DFT results

[PET-OMat-S (machine-learned potential)] tetragonal ordered AlSb₀.₅As₀.₅ (space group P4/mmm, no. 123): frequency of the highest optical mode at Γ in the computed cell = 262.4 1/cm
[PET-MAD-S 1.6 (machine-learned potential)] orthorhombic TlIn₄I₂Br₃ (space group Imm2, no. 44): frequency of the highest optical mode at Γ in the computed cell = 104.4 1/cm, mixing energy relative to TlIn₄I₅ and TlIn₄Br₅ in the Immm structure = 6.915 meV per atom
[r2SCAN+D3(BJ)-ATM] orthorhombic BeCdSeTe (space group Pmm2, no. 25): frequency of the highest optical mode at Γ in the computed cell = 465.1 1/cm, mixing energy relative to Be₂SeTe and Cd₂SeTe in the P4̄m2 structure = 66.20 meV per atom
[DFT (r2SCAN)] hexagonal Ba₃BPO₃ (space group P6₃/mmc, no. 194): frequency of the highest optical mode at Γ in the computed cell = 1202 1/cm
[DFT (PBEsol)] tetragonal Na₂LiH₂At (space group I4/mmm, no. 139): frequency of the highest optical mode at Γ in the computed cell = 878.2 1/cm, mixing energy relative to Na₃H₂At and Li₃H₂At in the I4/mmm structure = -4.929 meV per atom
[PET-MAD-S 1.6 (machine-learned potential)] cubic hafnium oxide (HfO₂) (space group Pa3̄, no. 205): frequency of the highest optical mode at Γ in the computed cell = 698.9 1/cm
[PET-MAD-S 1.6 (machine-learned potential)] rhombohedral SrCaPt₃Zn (space group R3m, no. 160): frequency of the highest optical mode at Γ in the computed cell = 236.3 1/cm, mixing energy relative to Ca₂Pt₃Zn and Sr₂Pt₃Zn in the R3̄m structure = 10.31 meV per atom
[DFT (PBEsol)] Cs3H2I (space group P-3m1): frequency of the highest optical mode at Γ in the computed cell = 619.0 1/cm
[hybrid DFT (HSE06)] La3Au3SbP2H3 (space group R3): frequency of the highest optical mode at Γ in the computed cell = 1244 1/cm
[hybrid DFT (HSE06)] monoclinic CaCu₂SeS (space group C2/m, no. 12): frequency of the highest optical mode at Γ in the computed cell = 273.3 1/cm, mixing energy relative to CaCu₂S₂ and CaCu₂Se₂ in the P3̄m1 structure = 5.113 meV per atom
[DFT (r2SCAN)] rhombohedral lead zirconate (PbZrO₃) (space group R3̄, no. 148): frequency of the highest optical mode at Γ in the computed cell = 654.0 1/cm
[DFT (PBEsol)] monoclinic Ga₃Al₂Bi₃Sb₂ (space group C2, no. 5): frequency of the highest optical mode at Γ in the computed cell = 291.8 1/cm, mixing energy relative to Ga₃Al₂Sb₅ and Ga₃Al₂Bi₅ in the C2 structure = 6.379 meV per atom
[hybrid DFT (HSE06)] monoclinic ScGe₂SbSeS₄ (space group Cm, no. 8): frequency of the highest optical mode at Γ in the computed cell = 328.8 1/cm
[PET-OMat-S (machine-learned potential)] tetragonal Ir₃Co₂ (space group I4/mmm, no. 139): frequency of the highest optical mode at Γ in the computed cell = 245.5 1/cm
[DFT (LDA)] trigonal silicon diselenide (SiSe₂) (space group P3̄m1, no. 164): frequency of the highest optical mode at Γ in the computed cell = 467.4 1/cm
[HSE06+D3] monoclinic indium(III) bromide (InBr₃) (space group C2/m, no. 12): frequency of the highest optical mode at Γ in the computed cell = 205.4 1/cm
[DFT (r2SCAN)] NaGeH3 (space group P21/m): frequency of the highest optical mode at Γ in the computed cell = 1824 1/cm
[LDA+U] tetragonal MnZnS₂ (space group P4̄m2, no. 115), on the lattice of MnZnSe2: frequency of the highest optical mode at Γ in the computed cell = 302.7 1/cm, maximum site-projected spin moment = 4.349 Bohr magnetons
[DFT (r2SCAN)] orthorhombic TiSn₃O₈ (space group Immm, no. 71): frequency of the highest optical mode at Γ in the computed cell = 772.4 1/cm, mixing energy relative to TiO₂ and SnO₂ in the P42/mnm structure = 24.09 meV per atom
[hybrid DFT (HSE06)] SrH2PbO2BrCl (space group Cm): frequency of the highest optical mode at Γ in the computed cell = 3822 1/cm, mixing energy relative to SrH₂PbO₂Br₂ and SrH₂PbO₂Cl₂ in the Cm structure = 3.729 meV per atom
[PET-OMat-S (machine-learned potential)] triclinic PdGaTe₄ (space group P1̄, no. 2): frequency of the highest optical mode at Γ in the computed cell = 161.2 1/cm
[DFT (r2SCAN)] monoclinic In₃Ga₃P₅Bi (space group Cm, no. 8): frequency of the highest optical mode at Γ in the computed cell = 349.3 1/cm
[DFT (r2SCAN)] monoclinic CsKPdI₃Cl (space group Pm, no. 6): frequency of the highest optical mode at Γ in the computed cell = 262.4 1/cm, mixing energy relative to CsKPdCl₄ and CsKPdI₄ in the Pmmm structure = 2.642 meV per atom
[MACE-MPA-0 (machine-learned potential)] monoclinic MnPt₅ (space group P2/m, no. 10): frequency of the highest optical mode at Γ in the computed cell = 198.7 1/cm
[PET-OMat-S (machine-learned potential)] Mg6Ga2N (space group Fm-3m): frequency of the highest optical mode at Γ in the computed cell = 464.2 1/cm
[DFT (r2SCAN)] orthorhombic Zn₂CdO₃ (space group Cmc2₁, no. 36): frequency of the highest optical mode at Γ in the computed cell = 538.0 1/cm, mixing energy relative to ZnO and CdO in the P63mc structure = -1.234 meV per atom
[hybrid DFT (HSE06)] CsK3Ag2Sb2 (space group Pm): frequency of the highest optical mode at Γ in the computed cell = 186.8 1/cm, mixing energy relative to K₂AgSb and Cs₂AgSb in the Cmcm structure = 12.99 meV per atom
[MACE-MPA-0 (machine-learned potential)] trigonal CoCuSn₂ (space group P3̄m1, no. 164): frequency of the highest optical mode at Γ in the computed cell = 209.4 1/cm
[DFT (r2SCAN)] Li2MgCdAs2 (space group P-4m2): frequency of the highest optical mode at Γ in the computed cell = 372.1 1/cm
[DFT (PBEsol)] tetragonal NaMnSb (space group P4/nmm, no. 129), -1.5% uniaxial strain along [100], other dimensions held: frequency of the highest optical mode at Γ in the computed cell = 207.5 1/cm, maximum site-projected spin moment = 3.863 Bohr magnetons, E_strained − E_unstrained = 1.092 meV per atom, uniaxial stress σ (positive in tension) = -0.947 GPa [measured: unstrained NaMnSb (P4/nmm): ordered moment = 4.08 μB (for Mn, at 24 K, by neutron diffraction)]
[DFT (r2SCAN)] YInCu2O4 (space group P2/m): frequency of the highest optical mode at Γ in the computed cell = 671.2 1/cm, mixing energy relative to YCuO₂ and InCuO₂ in the R3̄m structure = 27.02 meV per atom
[HISS] orthorhombic LuScB₄ (space group Pmmm, no. 47) (remark: doubtful): frequency of the highest optical mode at Γ in the computed cell = 837.2 1/cm